DFT results

Formula & Space group & Case & Method & Remark & Result & measured \\
\hline
wolframite-type MgO4W & - & - & DFT-r2SCAN & - & volume 10.9 Å³ per atom & volume 11.00 Å³/atom (diffraction) \\
Mn2Mo & No. 139 & - & DFT-r2SCAN & doubtful & volume 14.5 Å³ per atom & - \\
CrTiSi2C4 & P3m1 & - & BLYP & - & energy of formation -0.10 eV per atom & - \\
BeBrCl2Cs & No. 9 & +1.2% uniaxial strain along [100] & DFT-r2SCAN & - & lowest optical phonon at the zone centre (negative if imaginary) 33.92 cm⁻¹; mean electronic relative permittivity 2.539; long-wavelength refractive index (mean over directions) 1.593 & - \\
GaGeSbSe4 & No. 160 & on the lattice of ScGeSbSe4 & DFT (LDA) & - & density of states within about 0.2 eV of the Fermi level 0.164 states/eV per atom & - \\
S3Sc2 & No. 167 & +0.8% biaxial strain in the (11-20) plane & DFT-r2SCAN & - & static permittivity 21.2 & - \\
NiW2 & No. 140 & - & DFT (LDA) & - & density of states within about 0.2 eV of the Fermi level 1.026 states/eV per atom & - \\
CsAuTe3 & C2/c & - & DFT-r2SCAN & - & mean distance from Te to its 2 nearest neighbours 2.746 Å & - \\
hexagonal LiO & - & +2% biaxial strain in the (11-20) plane, other dimensions held & DFT-HSE06 & - & calculated band gap 4.31 eV & unstrained LiO (P63/mmc): optical gap 3.0 eV (powder, 295 K, UV/Vis diffuse reflectance) \\
Cu3Rh & No. 47 & on the lattice of AuCu3 & DFT-PBEsol & - & density of states within about 0.2 eV of the Fermi level 0.984 states/eV per atom; mean Fermi velocity 2.885 10⁵ m/s; spin polarisation near the Fermi level -10.41 %; largest spin moment on one atom 0.226 μB & - \\
Hf2KLaO6 & No. 12 & - & DFT-r2SCAN & - & density 5.570 g/cm³; mean distance to the nearest neighbour 2.094 Å; lattice constant a 11.82 Å; lattice constant b 5.706 Å; lattice constant c 6.041 Å; β of the conventional cell 112.6 ° & - \\
ordered Cd0.4Hg0.4Zn0.2Se & No. 8 & on the lattice of Cd2Hg2ZnS5 & DFT-r2SCAN & - & mean distance to the nearest neighbour 2.469 Å; mean distance from the Se site to its 4 nearest neighbours 2.513 Å & - \\
Al2As6BGa3 & No. 156 & -0.8% biaxial strain in the (0001) plane & DFT-r2SCAN & without LO-TO splitting & top optical phonon 641 cm⁻¹ & - \\
SnSrTe2 & No. 166 & - & PET-MAD-S 1.6 (machine-learned potential) & - & lowest optical phonon at the zone centre (negative if imaginary) 54.46 cm⁻¹ & - \\
Cu3Hg2S3Te2 & No. 160 & - & r2SCAN+D3(BJ)-ATM & - & volume 22.7 Å³ per atom & - \\
Al4TeS5 & P1 & - & DFT-r2SCAN & doubtful & hole mass (harmonic mean over directions) 1.270 m_e & - \\
TiCu7 & Fm-3m & on the lattice of TiIr7 & DFT-r2SCAN & doubtful & net moment 0.21 μB per atom & - \\
OZr2 & No. 58 & - & N12 & - & volume 15.5 Å³ per atom & - \\
LaSc2S3 & P-3m1 & - & DFT-r2SCAN & - & density of states within about 0.2 eV of the Fermi level 0.516 states/eV per atom; Drude plasma energy (mean over directions) 5.268 eV; Drude plasma energy (in the basal plane) 5.100 eV; Drude plasma energy (along c) 5.590 eV; resistivity times mean free path, ρλ (mean over directions) 12.03 10⁻¹⁶ Ω m²; resistivity times mean free path, ρλ (in the basal plane) 12.58 10⁻¹⁶ Ω m² & - \\
Sn3S4Se2 & P3m1 & - & rVV10 & - & bulk modulus 36 GPa & - \\
ordered Hg0.75Zn0.25S0.25Te0.75 & No. 38 & - & DFT-r2SCAN & - & highest zone-centre vibration of the computed cell 216.8 cm⁻¹ & - \\
InSe3Y & No. 62 & - & DD-r2SCANH & - & calculated smallest direct gap 1.900 eV & - \\
Mo3Ni2Ta & No. 42 & - & HISS & - & volume 14.0 Å³ per atom & - \\
Ge2LaPdZn & No. 119 & +1% biaxial strain in the (110) plane & PET-MAD-S 1.6 (machine-learned potential) & - & volume 19.4 Å³ per atom & - \\
YZn3 & No. 221 & - & HSE12 & - & lowest optical phonon at the zone centre (negative if imaginary) 66.88 cm⁻¹ & - \\
AgPdSr2 & No. 160 & - & DFT-PBEsol & - & energy of formation -0.33 eV per atom & - \\
Hf2Zr3NbN6 & P-6m2 & - & DFT-r2SCAN & - & resistivity from phonons at 300 K (in the basal plane) 79.44 μΩ cm; resistivity from phonons at 300 K (along c) 26.30 μΩ cm; electron-phonon coupling constant λ 0.642; electrons' mean free path at 300 K 4.300 nm & - \\
CuF6Pt & No. 148 & -2% uniaxial strain along [0001] & DFT-PBEsol & - & net moment 0.12 μB per atom & - \\
GeNi2PdSi2 & No. 99 & - & DFT-r2SCAN & - & resistivity times mean free path, ρλ (along c) 13.26 10⁻¹⁶ Ω m² & - \\
ordered BaS0.25Se0.75 & No. 166 & - & DFT-r2SCAN & - & mean electron mass 0.43 electron masses & - \\
CuIr2Nb & No. 139 & - & revTPSS & doubtful: it includes the strain energy of another functional's geometry & energy of formation -0.32 eV per atom & - \\
C2PSnTa4 & No. 187 & - & MACE-MPA-0 (machine-learned potential) & - & energy of formation -0.58 eV per atom & - \\